- CPN3 [R-3m]: r²SCAN+rVV10 ρ 2.21 g/cm^3, formation energy with respect to competing phases 81 meV atom⁻¹, atomisation energy per atom 5.31 eV atom⁻¹
- ZnAl2GeSe6 [P2]: r²SCAN+rVV10 mean atomic volume 24.5 A^3/atom
- W5Si3-type pentavanadium trisilicide: r2SCAN mean atomic volume 13.0 A^3/atom [observed: volume 13.21 Å³/atom (diffraction)]
- Ta7Bi [P4/nmm], without spin polarization: r²SCAN+rVV10 ρ 15.71 g/cm^3, atomisation energy per atom 7.60 eV atom⁻¹, Fermi-level density of states 0.977 per eV per atom
- TiMn2Rh [Cmcm]: r2SCAN ΔEf -0.38 eV atom⁻¹
- LuFeBC [Pmc21], double counting: fixed, bands: r2scan, kelvin: 600: r²SCAN+DMFT at 600 K with a fixed double counting DMFT magnetic-ion character of the band-edge states (lesser of the two edge values, 0 if there is no gap or a broad band defines it) 0.00 %
- Co2BPSe6 [P2_1/c]: r²SCAN+rVV10 net magnetic moment μ 0.00 μ_B/atom
- magnesium metasilicate [C2/m]: r2SCAN bulk elastic modulus 142 GPa [observed: MgSiO3 (perovskite (GdFeO3 type), Pnma): bulk modulus 246.4 GPa (Hill average)]
- Hf3TiN5 [P6_3/mmc]: r2SCAN ΔEf -1.78 eV atom⁻¹
- Cr5Nb2W2O18 [P4_2nm]: r²SCAN+U ΔEf -2.48 eV atom⁻¹
- MgMnF6 [R-3]: r2SCAN mean atomic volume 11.7 A^3/atom
- Mn2GeSe5 [C222_1]: HSE06+D3 net magnetic moment μ 0.00 μ_B/atom